PBEsol gives Ruddlesden-Popper Ba4Pb3O10 a V/N of 16.4 Å3/atom.
r²SCAN predicts that Hf6GaSi (No. 187) has a V/N of 19.5 Å3/atom.
HSE06 gives Sn4BiAs2 (No. 1) a V/N of 31.4 Å3/atom.
SCAN+rVV10 predicts that Ag2CoAl3 (P4/mmm) has a V/N of 14.1 Å3/atom.
PET-OMat-S+D3(BJ) (machine-learned potential) gives Al2SbP (I-42d) a V/N of 25.5 Å3/atom.
SevenNet-l3i5 (machine-learned potential) gives Al2SSeTe (No. 8) a V/N of 27.4 Å3/atom.
WC gives Cs2NaNF6 (No. 225) (external pressure of 3 GPa) a V/N of 14.6 Å3/atom.
PET-MAD-S 1.6 (machine-learned potential) predicts that ordered W0.75Mo0.25Si2 (No. 65) has a V/N of 13.3 Å3/atom.
r²SCAN+rVV10 gives SbSiSe (P4/nmm) a V/N of 22.4 Å3/atom.
PBEsol gives Nb2Ta5 (No. 166) a V/N of 17.6 Å3/atom.
PBEsol gives Sr4Te3S (Pm-3m) (+2% uniaxial strain along [001]) a V/N of 34.6 Å3/atom.
PBEsol predicts that TiNbN2 (No. 123) (+1.6% isotropic strain within the (001) plane) has a V/N of 10.2 Å3/atom.
PET-OMAD-S (machine-learned potential) gives CsCaBiBr6 (No. 163) a V/N of 41.8 Å3/atom.
LDA predicts that ordered PtCoGe0.5Si1.5 (No. 6) has a V/N of 13.2 Å3/atom.
HSE06 gives CaIn2Te4 (No. 97) (-1.5% isotropic strain within the (001) plane) a V/N of 33.4 Å3/atom.
r²SCAN+rVV10 predicts that In2AlP3 (C2/m) has a V/N of 19.5 Å3/atom.
When unstrained HgCl2 (Pnma) is measured, the volume is 27.37 Å³/atom (diffraction). r²SCAN+D3(BJ) gives mercury(II) chloride (No. 62) (+3% isotropic strain within the (100) plane) a V/N of 27.9 Å3/atom.
rev-vdW-DF2 gives CI4 (Fdd2) a V/N of 37.7 Å3/atom.
r²SCAN predicts that Ni2CuAgIn2 (No. 38) has a V/N of 17.3 Å3/atom.
r²SCAN predicts that PbZn2O3 (No. 71) (external pressure of 2.5 GPa) has a V/N of 12.4 Å3/atom.
rSCAN gives ZrSnSe2S2 (No. 81) a V/N of 31.4 Å3/atom.
vdW-DF2 predicts that B20 cobalt monogermanide (-2.4% isotropic strain within the (001) plane) has a V/N of 13.9 Å3/atom.
MACE-MPA-0 (machine-learned potential) gives MoGeO4 (No. 113) a V/N of 11.0 Å3/atom.
r²SCAN gives Ca2Pd3AgGa4 (No. 115) (-0.5% isotropic strain within the (001) plane) a V/N of 19.1 Å3/atom.
PET-OMat-S (machine-learned potential) gives Sc2HfNiCu2Al3 (No. 38) (+1.2% isotropic strain within the (001) plane) a V/N of 16.5 Å3/atom.
PET-OMat-S (machine-learned potential) gives Pb3Sn3SSe5 (No. 156) a V/N of 28.4 Å3/atom.
Experiment gives C13H12Cl2N2OZn (P-1) at ambient pressure a volume of 11.85 Å³/atom (293 K, diffraction). HSE06+D3 predicts that C13H12Cl2N2OZn (No. 2) (external pressure of 2 GPa) has a V/N of 10.1 Å3/atom.
In experiments on TiIr (P4/mmm) at ambient pressure, the volume is 14.74 Å³/atom (diffraction). AM05 predicts that TiIr (Pm-3m) (at 12 GPa) has a V/N of 13.9 Å3/atom.
r²SCAN predicts that HgAlInS2Te2 (No. 5) has a V/N of 29.8 Å3/atom.
Experimentally, PbHfO3 (Pbam) has a volume of 13.97 Å³/atom (diffraction). r²SCAN gives cubic lead hafnate a V/N of 14.0 Å3/atom.
r²SCAN predicts that Mn3Cr3Ge2 (R32) has a V/N of 11.4 Å3/atom.
HSE06+D3 predicts that La2SnBr2 (R-3m) has a V/N of 36.2 Å3/atom.